tetragonal KRbMg2Sb2 in P4mm, tetragonal by PBEsol -> volume 32 Å³ per atom
tetragonal Ca2Ru2GaSi in P4mm, tetragonal by PET-MAD-S 1.6 (machine-learned potential) -> volume 21 Å³ per atom
rhombohedral In3GaP3Sb in R3m, rhombohedral by r2SCAN -> volume 26 Å³ per atom
orthorhombic MnAlF5 in Immm, orthorhombic by PBEsol -> volume 12 Å³ per atom [measured: MnAlF5 (Cmcm): volume 12.03 Å³/atom (diffraction)]
LiMgGaO3 in Imm2 by PBEsol -> volume 9 Å³ per atom
Al2STe2 in Imm2 by r2SCAN -> volume 30 Å³ per atom
rhombohedral KAgCl2 in R-3m, rhombohedral by PBEsol+D3(BJ) (remark: doubtful: it relaxed to a cell whose proportions differ from the given one's by over 8%) -> volume 33 Å³ per atom
orthorhombic Ca3PCl3 in Cmmm, orthorhombic by HSE06 -> volume 26 Å³ per atom [measured: Ca3PCl3 (Pm-3m): volume 26.22 Å³/atom (diffraction)]
orthorhombic Ga5As3Sb2 in Imm2, orthorhombic by WC -> volume 25 Å³ per atom
monoclinic WRe2S5Te in Cm, monoclinic by HSE06+D3(BJ) -> volume 18 Å³ per atom
ilmenite-type CuVO3 in R-3, rhombohedral by HSE06 -> volume 10 Å³ per atom
InAlPAs in P3m1, at 3 GPa by PBEsol -> volume 23 Å³ per atom
triclinic CaAgI5Br in P1, triclinic by HSE12s -> volume 40 Å³ per atom
D022 TaNi3 in I4/mmm, -2.4% biaxial strain in the (001) plane by PET-OMat-S (machine-learned potential) -> volume 12 Å³ per atom [measured: unstrained TaNi3 (I4/mmm): volume 12.26 Å³/atom (diffraction)]
Cs4H4TeSSe2 in Cm by HSE06 (remark: doubtful: it relaxed to a cell whose proportions differ from the given one's by over 8%) -> volume 36 Å³ per atom
BaGe2O5 in C2/c by SevenNet-0 (machine-learned potential) -> volume 14 Å³ per atom
tetragonal Ti2Mo2Ru in I4/mmm, tetragonal by r2SCAN -> volume 15 Å³ per atom
tetragonal LaIrSb2 in P4/nmm, tetragonal by r2SCAN+SOC -> volume 25 Å³ per atom
Nb2W in I4/mmm by MACE-MPA-0 (machine-learned potential) -> volume 17 Å³ per atom
monoclinic GaSeF in C2/m, monoclinic by r2SCAN+D3(BJ) -> volume 19 Å³ per atom
hexagonal LaPt4Pd in P-6m2, hexagonal by PET-MAD-S 1.6 (machine-learned potential) -> volume 19 Å³ per atom
monoclinic Nb3Ge5As in C2, monoclinic by r2SCAN -> volume 16 Å³ per atom
rhombohedral InGa2B2As5 in R3m, rhombohedral by PET-OMat-S (machine-learned potential) -> volume 21 Å³ per atom
tetragonal AuCuIn4 in P4/mmm, tetragonal, +1% (110) biaxial strain by r2SCAN+SOC -> volume 22 Å³ per atom